DFT results

[PBEsol] CoPtSi4 (P4/mmm), at 12 GPa: cell volume per atom = 13 Å³ per atom
[PBEsol] FrCsAt2 (P4/mmm), under biaxial strain of +0.8% in the (001) plane: cell volume per atom = 51 Å³ per atom
[PBEsol] Y3ZnNiCuAl3 (P-6): cell volume per atom = 19 Å³ per atom
[PBEsol] monoclinic Cu2GeS3 (Cc), under biaxial strain of +1.5% in the (001) plane: cell volume per atom = 18 Å³ per atom
[r²SCAN] Mn2IrIn (F-43m) (remark: not the ground state): cell volume per atom = 16 Å³ per atom
[HISS] rhombohedral LaGaO3 (R-3c): cell volume per atom = 12 Å³ per atom; vs observed: volume 11.91 Å³/atom (diffraction)
[HISS] SrZn5 (P6/mmm): cell volume per atom = 19 Å³ per atom; vs observed: SrZn5 (Pnma): volume 19.59 Å³/atom (diffraction)
[PET-OMAD-S (machine-learned potential)] WMoPt2 (P4/mmm): cell volume per atom = 15 Å³ per atom
[Stillinger-Weber (force field)] Cd3Zn3SeTe5 (P3m1), at 1 GPa: cell volume per atom = 29 Å³ per atom
[PBEsol] Hf3CuZn2 (P4/mmm): cell volume per atom = 17 Å³ per atom
[r²SCAN] ZnPd2In (Fm-3m): cell volume per atom = 16 Å³ per atom
[PET-OMat-S (machine-learned potential)] SnGe4S2Se3 (R3m): cell volume per atom = 24 Å³ per atom
[r²SCAN] InGa2SbN4 (R3m): cell volume per atom = 14 Å³ per atom
[r²SCAN] Sr2CdBi2 (Cmc21): cell volume per atom = 36 Å³ per atom
[SevenNet-l3i5 (machine-learned potential)] Sr4ZnCdP2As2 (Pm): cell volume per atom = 29 Å³ per atom
[LDA] TiAlC2 (P4/mmm): cell volume per atom = 10 Å³ per atom
[PBEsol] ZrIrCuZn (I-4m2): cell volume per atom = 15 Å³ per atom
[HSE06] ZnPb2HgS4 (P-42m): cell volume per atom = 29 Å³ per atom
[HISS] YAlF6 (Fm-3m), under biaxial strain of +3% in the (001) plane: cell volume per atom = 17 Å³ per atom
[PBEsol] Ni2SiO4 (Fd-3m), +3% biaxial strain in the (111) plane: cell volume per atom = 9 Å³ per atom; vs observed: unstrained Ni2SiO4 (Fd-3m): volume 9.30 Å³/atom (296 K, diffraction)
[PBEsol] Hg3ZnSe3Te (R3m): cell volume per atom = 28 Å³ per atom
[PET-OMat-S (machine-learned potential)] Ga2SbAs (P3m1), (3+3) SL: cell volume per atom = 27 Å³ per atom
[PET-MAD-S 1.6 (machine-learned potential)] MgCd3Se4 (R3m): cell volume per atom = 28 Å³ per atom
[r2SCAN+rVV10] FeTaO4 (I-4m2), -2.4% biaxial strain in the (001) plane: cell volume per atom = 12 Å³ per atom
[r2SCAN-L] Ag2PdPt5 (Amm2): cell volume per atom = 16 Å³ per atom
[PET-OMat-S+D3(BJ) (machine-learned potential)] B5N2P2As (Imm2): cell volume per atom = 9 Å³ per atom
[PBEsol] LuZr2NbO8 (I-4): cell volume per atom = 11 Å³ per atom
[r²SCAN] Mg2Cu3P (R-3m): cell volume per atom = 14 Å³ per atom
[WC] Sr2Pb (Fm-3m): cell volume per atom = 42 Å³ per atom; vs observed: Sr2Pb (Pnma): volume 38.47 Å³/atom (diffraction)
[r2SCAN+D3(BJ)-ATM] PdZn5 (P-62m): cell volume per atom = 14 Å³ per atom
[r²SCAN] Rb2Ca2SbBi (P4mm), -1.5% uniaxial deformation along [100]: cell volume per atom = 42 Å³ per atom
[PBE0] Cs2BiOF5 (I4mm): cell volume per atom = 24 Å³ per atom